| Crystal | Symmetry | System | Theory | Remark | Highest-frequency Γ mode without LO–TO splitting [1/cm] | experiment |
|---|---|---|---|---|---|---|
| Ag1 Cu2 Sn4 | R-3m | - | DFT-r2SCAN | without LO-TO splitting | 169 | - |
| In2Al3As4Sb | R3m | - | DFT-r2SCAN | without LO-TO splitting | 367 | - |
| Ca4 Sn1 Te5 | I4/mmm | - | DFT-PBEsol | without LO-TO splitting | 185 | - |
| γ-Si3N4 | Fd-3m | +1% biaxial strain in the (111) plane | DFT-r2SCAN | without LO-TO splitting | 958 | unstrained Si3N4 (beta, P63/m): highest zone-centre phonon 1045 cm⁻¹ (ceramic, 300 K, micro-Raman) |
| S1 Sb1 Sc2 | P-6m2 | - | DFT-PBEsol | without LO-TO splitting | 279 | - |
| Cu1 Pd7 | Fm-3m | - | EAM (force field) | without LO-TO splitting | 224 | - |
| Cd3 Hg4 Se2 Te5 | R3m | using the Hg4Zn3Se2Te5 cell parameters | PET-OMat-S (machine-learned potential) | without LO-TO splitting | 190 | - |
| As1 In4 P2 Sb1 | P3m1 | under biaxial strain of -2% in the (0001) plane | PET-OMAD-S (machine-learned potential) | without LO-TO splitting | 317 | - |
| Cd4 S2 Se1 Te1 | Amm2 | - | PET-OMat-S+D3(BJ) (machine-learned potential) | without LO-TO splitting | 263 | - |
| Cu3 Pb1 Sn2 | R32 | using the Ir3Sn2Pb cell parameters | PET-OMat-S (machine-learned potential) | without LO-TO splitting | 166 | - |
| SnGe3S8 | C2/m | on the lattice of SnPt3S8 | rVV10 | without LO-TO splitting | 342 | - |
| Mn2 O6 Zr1 | P-31m | external pressure of 10 GPa | DFT-PBEsol | not the ground state; without LO-TO splitting | 797 | - |
| stannite-type Cu2CdSnTe4 | - | uniaxially strained by +1.6% along [001], zero transverse strain | DFT-r2SCAN | without LO-TO splitting | 183 | unstrained Cu2CdSnTe4 (I-42m): highest zone-centre phonon 196 cm⁻¹ (powder, Raman) |
| C1 N2 V1 W2 | C2 | external pressure of 5 GPa | DFT-PBEsol | without LO-TO splitting | 746 | - |
| As1 Au1 La1 | P6_3/mmc | - | optPBE-vdW | without LO-TO splitting | 173 | - |
| magnesium selenide | P4_2/mnm | - | BEEF-vdW | without LO-TO splitting | 302 | - |
| Ge2 Si2 Sn1 | Cm | - | GFN1-xTB (tight binding) | without LO-TO splitting | 373 | - |
| Ba1 Cu1 Te2 | I-4m2 | - | DFT-r2SCAN | without LO-TO splitting | 164 | - |
| Ag1 Au2 Mg2 Y2 Zn1 | P-4m2 | - | DFT-PBEsol | without LO-TO splitting | 223 | - |
| Ge1 S5 Sc2 Sn1 | R3m | - | r²SCAN+rVV10 | without LO-TO splitting | 371 | - |
| CsZn2BO3Cl2 | R32 | -1% biaxial strain in the (0001) plane | DFT-HSE06 | without LO-TO splitting | 1288 | - |
| Ge2 La1 Ni1 Sn1 | I4mm | using the LaPtGe2Sn cell parameters | PET-OMat-S (machine-learned potential) | without LO-TO splitting | 192 | - |
| Cd1 S4 Se2 Zn5 | P3m1 | +4.5% [0001]/[11-20] shear strain | DFT-PBEsol | without LO-TO splitting | 337 | - |
| Cr1 Fe1 Ta2 | Fm-3m | under biaxial strain of +1% in the (001) plane | DFT-HSE06 | without LO-TO splitting | 318 | - |
| alpha-PbO | P4/nmm | -1.5% biaxial strain in the (110) plane | r²SCAN+rVV10 | without LO-TO splitting | 444 | - |
| Ag4SnSb | P4/mmm | +0.5% biaxial strain in the (110) plane | DFT-HSE06 | doubtful: the k-mesh, or the interpolation on it, may be too coarse; without LO-TO splitting | 142 | - |
| Al1 Cu1 Hf2 | Pmmm | - | DFT-PBEsol | without LO-TO splitting | 311 | - |
| PO2 | C2 | - | HSE06+D3(BJ) | without LO-TO splitting | 1016 | - |
| Li1 Mg1 Rh2 | Fm-3m | - | optB86b-vdW | without LO-TO splitting | 415 | - |
| Cs1 H1 Na1 P1 | P3m1 | external pressure of 1 GPa | DFT-r2SCAN | without LO-TO splitting | 2252 | - |
| Pd3 S2 | R32 | - | DFT-PBEsol | without LO-TO splitting | 298 | - |
| As1 B2 P1 | P-4m2 | +1.5% biaxial strain parallel to (100), zero out-of-plane strain | DFT-HSE06 | without LO-TO splitting | 769 | - |